{"compound": "HfMoCN", "space_group": "No. 157", "method": "r2SCAN+SOC", "remark": "doubtful: it includes the strain energy of another functional's geometry", "formation energy [eV/atom]": -0.7}
{"compound": "CuInGeS4", "space_group": "No. 82", "system": "+1% (100) biaxial strain", "method": "HSE06", "calculated smallest direct gap [eV]": 2.332}
{"compound": "Zr3Ru6Sn2Ge", "space_group": "Immm", "method": "LDA", "calculated band gap [eV]": 0.0}
{"compound": "Ge2STe", "space_group": "No. 8", "system": "(100) biaxial strain, ε_∥ = +1.5%, ε_⊥ = 0", "method": "B3PW91", "calculated band gap [eV]": 1.4}
{"compound": "AlAsSiSe", "space_group": "No. 156", "method": "HSE06+D3", "calculated band gap [eV]": 1.7}
{"compound": "Mo3Bi", "space_group": "No. 223", "method": "PBEsol", "calculated band gap [eV]": 0.0}
{"compound": "Y4Ga2N", "space_group": "No. 139", "method": "PBEsol", "lowest optical phonon at the zone centre (negative if imaginary) [cm⁻¹]": 85.37}
{"compound": "VCo3Al2", "space_group": "No. 123", "system": "[001] axis strained uniaxially by +1.2%", "method": "HSE06", "remark": "doubtful: the run may have ended in a false, metastable or unconverged electronic or spin state", "lowest optical phonon at the zone centre (negative if imaginary) [cm⁻¹]": -333.6}
{"compound": "Ga7PAs6", "space_group": "No. 119", "system": "in the unit cell of Ga7PSb6", "method": "HISS", "calculated band gap [eV]": 0.3}
{"compound": "beryllium sulfide", "space_group": "No. 225", "method": "rVV10", "formation energy [eV/atom]": -0.6, "experiment": "BeS (F-43m): formation enthalpy = -56.1 kcal/mol, or -1.22 eV/atom (298 K)"}
{"compound": "W3Ni2", "space_group": "No. 12", "method": "PBEsol", "formation energy [eV/atom]": 0.0}
{"compound": "Ta3ZrW2", "space_group": "No. 123", "system": "+3% axial strain along [001] at fixed cross-section", "method": "PET-OMAD-S (machine-learned potential)", "remark": "without LO-TO splitting", "highest zone-center phonon [cm-1]": 171}
{"compound": "LaNi2Sn", "space_group": "R-3m", "method": "SevenNet-l3i5 (machine-learned potential)", "shear modulus (Hill average) [GPa]": 28.57, "Young's modulus (Hill average) [GPa]": 77.24, "elastic constant C11 [GPa]": 141.1, "elastic constant C12 [GPa]": 76.97, "elastic constant C13 [GPa]": 56.58, "elastic constant C33 [GPa]": 125.0}
{"compound": "TiPtS2Se2", "space_group": "No. 164", "method": "r2SCAN+rVV10", "density of states within about 0.2 eV of the Fermi level [states/eV per atom]": 0.138}
{"compound": "Rb3Al2GaBi3H3", "space_group": "No. 146", "method": "r2SCAN", "formation energy [eV/atom]": -0.4}
{"compound": "Sn2S3", "space_group": "R-3m", "method": "r2SCAN+rVV10", "volume [Å³/atom]": 23, "experiment": "Sn2S3 (Pnma): volume = 23.34 Å³/atom (diffraction)"}
{"compound": "Mg2TiRh4In", "space_group": "No. 123", "method": "r2SCAN", "lattice constant a [Å]": 4.369, "lattice constant c [Å]": 6.294, "density [g/cm³]": 8.612, "mean distance to the nearest neighbour [Å]": 2.673}
{"compound": "RbAgS", "space_group": "No. 194", "method": "GAM", "elastic Debye temperature [K]": 206.1}
{"compound": "Pb2Sb2STe4", "space_group": "R3m", "method": "r2SCAN+rVV10", "density [g/cm³]": 6.843, "mean distance to the nearest neighbour [Å]": 2.972, "lattice constant a [Å]": 4.300, "lattice constant c [Å]": 54.57, "mean distance from the Sb site to its 6 nearest neighbours [Å]": 3.091}
{"compound": "CaC2N2Se2", "space_group": "C2/c", "system": "+1.2% uniaxial strain along [010]", "method": "HSE06", "volume [Å³/atom]": 19}
{"compound": "InB4N3P2", "space_group": "No. 44", "method": "PBEsol", "remark": "doubtful", "mean electronic relative permittivity": 8.728, "long-wavelength refractive index (mean over directions)": 2.954}
{"compound": "HfCo2Ga", "space_group": "Fm-3m", "system": "-1% uniaxial strain along [111]", "method": "MACE-MPA-0 (machine-learned potential)", "remark": "without LO-TO splitting", "highest zone-center phonon [cm-1]": 211}
{"compound": "AgCuZnSiTeSe3", "space_group": "P1", "method": "r2SCAN", "calculated band gap [eV]": 1.1}
{"compound": "Be4CdTe5", "space_group": "I-4m2", "method": "HSE06", "lowest optical phonon at the zone centre (negative if imaginary) [cm⁻¹]": 42.53}
{"compound": "KBrCl2", "space_group": "No. 166", "method": "r2SCAN", "remark": "doubtful", "hole mass (harmonic mean over directions) [m_e]": 2.452}
{"compound": "Al2PAs", "space_group": "No. 26", "system": "[100] axis strained uniaxially by +1%", "method": "GFN1-xTB (tight binding)", "energy relative to the unstrained cell [meV/atom]": 0.597, "uniaxial stress, positive in tension [GPa]": 0.886}
{"compound": "BaMg2AuZn", "space_group": "No. 107", "method": "HSE06", "density of states within about 0.2 eV of the Fermi level [states/eV per atom]": 0.608}
{"compound": "MgY3N", "space_group": "No. 221", "method": "WC", "lowest optical phonon at the zone centre (negative if imaginary) [cm⁻¹]": 122.4}
{"compound": "CaYSe2", "space_group": "P4/mmm", "method": "r2SCAN", "density of states within about 0.2 eV of the Fermi level [states/eV per atom]": 0.297, "mean Fermi velocity [10⁵ m/s]": 7.920, "shear modulus (Hill average) [GPa]": 43.49, "Young's modulus (Hill average) [GPa]": 107.6, "elastic constant C11 [GPa]": 121.6, "elastic constant C12 [GPa]": 65.84}
{"compound": "rock-salt ZrS", "space_group": "Fm-3m", "method": "LDA", "volume [Å³/atom]": 17, "experiment": "ZrS (P4/nmm): volume = 19.88 Å³/atom (diffraction)"}
{"compound": "WMoC2", "space_group": "No. 25", "method": "PBEsol", "lowest optical phonon at the zone centre (negative if imaginary) [cm⁻¹]": 197.5}
{"compound": "HfSi7", "space_group": "No. 225", "method": "r2SCAN", "formation energy [eV/atom]": 0.4}